{"compound": "TbK3Cl6", "space_group": "P2_1/c", "method": "DFT-r2SCAN", "remark": "with a line 72% as strong at 139 cm⁻¹", "strongest Raman line above 50 cm⁻¹ [cm⁻¹]": 266}
{"compound": "P2-type sodium cobalt oxide", "method": "r²SCAN+U", "strongest Raman line above 50 cm⁻¹ [cm⁻¹]": 501, "scattering efficiency of the strongest Raman line above 50 cm⁻¹ [10⁻⁹ per cm and steradian]": 222.4, "scattering efficiency of all the Raman lines above 50 cm⁻¹, longitudinal ones aside [10⁻⁹ per cm and steradian]": 345.6, "share of the strongest Raman line in the spectrum's area [%]": 64, "highest vibration at Γ, without the longitudinal shift [cm⁻¹]": 667, "expt.": "NaCoO2 (alpha, three-layer hexagonal cell, R-3m): highest zone-centre phonon 586.4 cm⁻¹ (powder, 300 K, Raman)"}
{"compound": "LiRbO", "space_group": "Pnma", "method": "optB86b-vdW", "remark": "with a line 70% as strong at 314 cm⁻¹", "strongest Raman line above 50 cm⁻¹ [cm⁻¹]": 511}
{"compound": "SnAlNaS4", "space_group": "I-4", "method": "DFT-r2SCAN", "strongest Raman line above 50 cm⁻¹ [cm⁻¹]": 267, "scattering efficiency of the strongest Raman line above 50 cm⁻¹ [10⁻⁹ per cm and steradian]": 715.1, "scattering efficiency of all the Raman lines above 50 cm⁻¹, longitudinal ones aside [10⁻⁹ per cm and steradian]": 2362.8, "share of the strongest Raman line in the spectrum's area [%]": 30, "highest vibration at Γ, without the longitudinal shift [cm⁻¹]": 457}
{"compound": "aluminium monosulfide (AlS)", "space_group": "R3m", "method": "r²SCAN+D3", "strongest Raman line above 50 cm⁻¹ [cm⁻¹]": 210, "scattering efficiency of the strongest Raman line above 50 cm⁻¹ [10⁻⁹ per cm and steradian]": 1582.7, "scattering efficiency of all the Raman lines above 50 cm⁻¹, longitudinal ones aside [10⁻⁹ per cm and steradian]": 2023.8, "share of the strongest Raman line in the spectrum's area [%]": 78, "highest vibration at Γ, without the longitudinal shift [cm⁻¹]": 505}
{"compound": "InAl2N3", "space_group": "Cmc21", "method": "DFT-r2SCAN", "remark": "with a line 81% as strong at 440 cm⁻¹", "strongest Raman line above 50 cm⁻¹ [cm⁻¹]": 556}
{"compound": "calcium ferrite-type CaAl2O4", "space_group": "Pnma", "method": "DFT-r2SCAN", "strongest Raman line above 50 cm⁻¹ [cm⁻¹]": 541, "scattering efficiency of the strongest Raman line above 50 cm⁻¹ [10⁻⁹ per cm and steradian]": 5.3, "scattering efficiency of all the Raman lines above 50 cm⁻¹, longitudinal ones aside [10⁻⁹ per cm and steradian]": 28.9, "share of the strongest Raman line in the spectrum's area [%]": 18, "highest vibration at Γ, without the longitudinal shift [cm⁻¹]": 794}